Calculated properties

TlRh₂SbO₆ [C2/m, no. 12] | r2SCAN+rVV10 | density ρ: 6.55 g cm⁻³ | energy relative to competing phases: 37 meV/atom | crystal binding energy relative to isolated atoms: 4.54 eV/atom
BaIn₂As₂ [P2₁/m, no. 11] | r2SCAN meta-GGA | formation energy: -0.81 eV/atom
manganese metagermanate ilmenite | r2SCAN meta-GGA | formation energy: -1.89 eV/atom
Na₂LaBiTe₄ [C2, no. 5] | r2SCAN+rVV10 | volume: 33.5 A^3/atom
U₂Os₂Ir [Cmcm, no. 63] | r2SCAN meta-GGA | volume: 17.3 A^3/atom
lonsdaleite-type elemental tin | r2SCAN meta-GGA | calculated E_g: 0.00 eV; vs experiment: Sn (α (gray tin)): band gap = 0.0 eV
Sc₅ZnSb₃ [P6₃/mcm, no. 193] | DFT (PBEsol) | formation energy: -0.84 eV/atom
potassium magnesium orthovanadate [Cc, no. 9] | r2SCAN+rVV10 | volume: 16.1 A^3/atom
LiFeTiO4 [P4122] | r2SCAN+U | magnetic moment per atom: 0.00 μB/atom; vs experiment: LiFeTiO4 (spinel, Fd-3m): saturation moment per atom = 0.02 μB (quenched from 1000 °C)
La₄Co₃Ni [Pmm2, no. 25] | DFT (PBE) | density ρ: 7.23 g cm⁻³ | energy relative to competing phases: 46 meV/atom | crystal binding energy relative to isolated atoms: 4.71 eV/atom | DOS(E_F): 0.80 per eV per atom
Ag₂BiTaO₆ [R3̄, no. 148] | r2SCAN meta-GGA | formation energy: -1.41 eV/atom
Li₃TlI₄ [Pmn2₁, no. 31] | DFT (PBE) | volume: 39.0 A^3/atom
MoFeP [Pnma, no. 62] | r2SCAN meta-GGA | maximum local magnetic moment: 0.44 Bohr magnetons | μ_0M: 0.00 T | absolute spin polarisation at the Fermi level: 0.0 % | energy of the lowest non-ferromagnetic order relative to the ferromagnetic state: -4 meV per magnetic atom
CsCl-type MgHg | r2SCAN meta-GGA | bulk elastic modulus: 56 GPa
KGd₃S₅ [Cmcm, no. 63] | DFT (PBE) | maximum local magnetic moment: 6.86 Bohr magnetons | μ_0M: 0.00 T | energy of the lowest non-ferromagnetic order relative to the ferromagnetic state: -6 meV per magnetic atom
Cs4Co2Fe2O9 [P-3] | r2SCAN meta-GGA | magnetic moment per atom: 0.00 μB/atom
CoTcF₆ [R3̄, no. 148] | r2SCAN meta-GGA | formation energy: -2.40 eV/atom
Mg₂Ni₅B₄ [Fmmm, no. 69] | r2SCAN meta-GGA | bulk elastic modulus: 166 GPa
alpha-cristobalite aluminum orthophosphate | r2SCAN0 | volume: 14.9 A^3/atom; vs experiment: AlPO4 (P3221): volume = 12.88 Å³/atom (298 K, diffraction)
Ba₃In₂O₄Te₂ [Amm2, no. 38] | r2SCAN+rVV10 | volume: 25.2 A^3/atom
Er₁₁Au₃ [Pnma, no. 62] | r2SCAN meta-GGA (remark: 4f levels left out) | calculated E_g: 0.00 eV
Co6H [C2/m] | r2SCAN meta-GGA | volume: 9.6 A^3/atom
CsFeWO₅ [P3₁, no. 144] | r2SCAN+rVV10 | magnetic moment per atom: 0.00 μB/atom
LiBa₂NiO₄ [I4̄, no. 82] | r2SCAN+U | magnetic moment per atom: 0.38 μB/atom
ZrAuGa [F4̄3m, no. 216] | r2SCANh | calculated minimum direct band gap: 1.26 eV | density ρ: 9.72 g cm⁻³
Th7Hg3 [P63mc] | DFT-LDA | density ρ: 12.78 g cm⁻³ | DOS(E_F): 1.21 per eV per atom
NbWO₅Cl [P2₁, no. 4] | a learned potential, on a structure that the potential relaxed and DFT didn't | volume of the MLFF-optimized structure without DFT optimization: 15.99 A^3/atom | E_f (MLIP energy and geometry, not DFT-relaxed): -2.317 eV/atom | ML-potential decomposition energy (negative if stable, structure relaxed by the potential and not by DFT): 10 meV/atom
La₃Mn₄O₁₂ [I4/mmm, no. 139] | r2SCAN meta-GGA | calculated E_g: 0.00 eV
ZrNbC₂ [R3̄m, no. 166] | derived from the RPA on formation and cohesion (on PBEsol's orbitals) | gravimetric heat of formation (RPA, exothermic positive): 1.613 kJ/g
Ce₂Sb [I4/mmm, no. 139] | r2SCAN meta-GGA | volume: 30.9 A^3/atom; vs experiment: volume = 30.65 Å³/atom (293 K, diffraction)
NaCu₄Se₃ [R3̄m, no. 166] | r2SCAN meta-GGA | volume: 18.1 A^3/atom
LiMnF₄ [P2₁/c, no. 14] | DFT (PBE) | formation energy: -2.63 eV/atom